DFT results

When Ge5Te6 [P-3m1] is calculated with r2SCAN+rVV10, the density is 6.26 g/cm³, the energy above competing phases is 28 meV/atom, the cohesive energy is 3.25 eV/atom and the states at Fermi level is 0.56 per eV per atom.
Measurements on ZrBi (Cmcm) find a volume of 24.80 Å³/atom (293 K, diffraction). We ran DFT-r2SCAN on ZrBi [Cmcm] and found that its volume is 25.4 Å³/atom.
We ran HSE06, intrinsic part, bands filled at 300 K on TaPtSi [Pnma] and found that its spin Hall conductivity in HSE06 is 73 ħ/e S/cm and its spin Hall conductivity in HSE06 with the spin along its own flow is 86 ħ/e S/cm.
In the lab, Cu2S (P43212) shows a volume of 15.02 Å³/atom (diffraction). When Cu2S [P43212] is calculated with HSEsol, the volume is 14.4 Å³/atom.
We ran DFT-r2SCAN on YWB4 [Pbam] and found that its density is 8.25 g/cm³, its energy above competing phases is -44 meV/atom and its cohesive energy is 6.78 eV/atom.
We ran DFT-r2SCAN on Nd4ZnS3 [I4/mmm] and found that its volume is 24.7 Å³/atom.
We ran DFT-r2SCAN on the (104) surface of TiNb4Mo3 [P4/mmm] and found that its surface energy is 2.45 J/m2.
We ran DFT-r2SCAN on Mn3Pd5 [Cmmm] and found that its bulk modulus is 150 GPa.